r2SCAN predicts that Rb2CaMgBi2 in P-4m2, tetragonal (remark: without LO-TO splitting) has a highest zone-center phonon frequency of 207 cm⁻¹.
r2SCAN gives Na2TeSOF4 in Cm, monoclinic (remark: without LO-TO splitting) a highest zone-center phonon frequency of 868 cm⁻¹.
PET-OMat-S (machine-learned potential) predicts that Pd3MgO6 in Cmmm, orthorhombic (remark: without LO-TO splitting) has a highest zone-center phonon frequency of 698 cm⁻¹.
MACE-MPA-0 (machine-learned potential) gives HgRhNiIn in F-43m (on the lattice of MgRhNiIn) (remark: without LO-TO splitting) a highest zone-center phonon frequency of 185 cm⁻¹.
r2SCAN predicts that Sr4SbTe2Cl in I4/mmm, tetragonal (remark: without LO-TO splitting) has a highest zone-center phonon frequency of 138 cm⁻¹.
PET-OMAD-S (machine-learned potential) predicts that frohbergite (iron ditelluride) (remark: without LO-TO splitting) has a highest zone-center phonon frequency of 263 cm⁻¹.
r2SCAN gives Pt3Cu2 in R-3m, rhombohedral (at 4 GPa) (remark: without LO-TO splitting) a highest zone-center phonon frequency of 251 cm⁻¹.
PET-OMAD-S (machine-learned potential) predicts that Lu2ScZrP4 in P2/m, monoclinic (remark: without LO-TO splitting) has a highest zone-center phonon frequency of 335 cm⁻¹.
HISS predicts that ScAgGa in P-6m2 (+0.75% uniaxial strain along [1-100]) (remark: without LO-TO splitting) has a highest zone-center phonon frequency of 216 cm⁻¹.
PBEsol predicts that ZnPSe in Pmn21, orthorhombic (remark: without LO-TO splitting) has a highest zone-center phonon frequency of 406 cm⁻¹.
PBEsol gives In3BP4 in Amm2, orthorhombic (remark: without LO-TO splitting) a highest zone-center phonon frequency of 594 cm⁻¹.
PET-OMat-S (machine-learned potential) predicts that isoferroplatinum (FePt3) ((001) biaxial strain, ε = +1.6%) (remark: not the ground state; without LO-TO splitting) has a highest zone-center phonon frequency of 178 cm⁻¹.
PBEsol predicts that CuZn2Al in Pmmn (remark: without LO-TO splitting) has a highest zone-center phonon frequency of 275 cm⁻¹.
MACE-MPA-0 (machine-learned potential) predicts that YSc4 in I4/mmm (remark: without LO-TO splitting) has a highest zone-center phonon frequency of 198 cm⁻¹.
r2SCAN gives Y2LuAlO6 in R-3, rhombohedral ((10-10) biaxial strain, ε = -1%) (remark: without LO-TO splitting) a highest zone-center phonon frequency of 711 cm⁻¹.
GFN1-xTB (tight binding) predicts that rhombohedral graphite (carbon) in R-3m, rhombohedral (uniaxial [11-20] strain of +2%, laterally clamped) (remark: without LO-TO splitting) has a highest zone-center phonon frequency of 1449 cm⁻¹. Measurements on unstrained C (diamond, Fd-3m) find a highest zone-centre phonon of 1332.3 cm⁻¹ (triply degenerate, only first-order mode, Raman).
PBEsol gives Ti3Mo2Rh in P4/mmm, tetragonal (remark: without LO-TO splitting) a highest zone-center phonon frequency of 299 cm⁻¹.
HSE03 gives Ba2As in I4/mmm (+3% biaxial strain in the (100) plane) (remark: without LO-TO splitting) a highest zone-center phonon frequency of 122 cm⁻¹.
B3LYP gives Ca3SeC3 in P-6m2, hexagonal (-0.75% axial strain in the [0001] direction) (remark: without LO-TO splitting) a highest zone-center phonon frequency of 1743 cm⁻¹.
HSE06 predicts that NbCu2 in I4/mmm, tetragonal (remark: without LO-TO splitting) has a highest zone-center phonon frequency of 214 cm⁻¹.
PET-OMat-S (machine-learned potential) predicts that InGa2Al2N5 in I-4m2, tetragonal (remark: without LO-TO splitting) has a highest zone-center phonon frequency of 729 cm⁻¹.
PBEsol gives SrHfO3 (strontium hafnium oxide) in Cmcm, orthorhombic (at the lattice parameters of SrPtO3) (remark: without LO-TO splitting) a highest zone-center phonon frequency of 825 cm⁻¹.
r2SCAN gives K4InI3Br2 in C2/m (+3% uniaxial strain along [010]) (remark: without LO-TO splitting) a highest zone-center phonon frequency of 126 cm⁻¹.
r2SCAN gives rutile GeO2 in P42/mnm (+4.5% shear strain between [001] and [110]) (remark: without LO-TO splitting) a highest zone-center phonon frequency of 857 cm⁻¹. Measurements on unstrained GeO2 (rutile-type, P42/mnm) find a highest zone-centre phonon of 873 cm⁻¹ (300 K, micro-Raman spectroscopy).